| compound | space group | system | functional | volume [Å³ per atom] | expt. |
|---|---|---|---|---|---|
| Ta2WSi6 | C222 | - | PBEsol | 14.0 | - |
| ThCr2Si2-type Ba-122 | - | -0.5% isotropic strain within the (001) plane | PET-MAD-S 1.6 (machine-learned potential) | 19.4 | unstrained BaFe2As2 (I4/mmm): volume = 20.43 Å³/atom (293 K, diffraction) |
| RbLaTiO4 | I4mm | - | BLYP | 17.7 | - |
| CdHgSSe | R3m | - | PBE | 28.4 | - |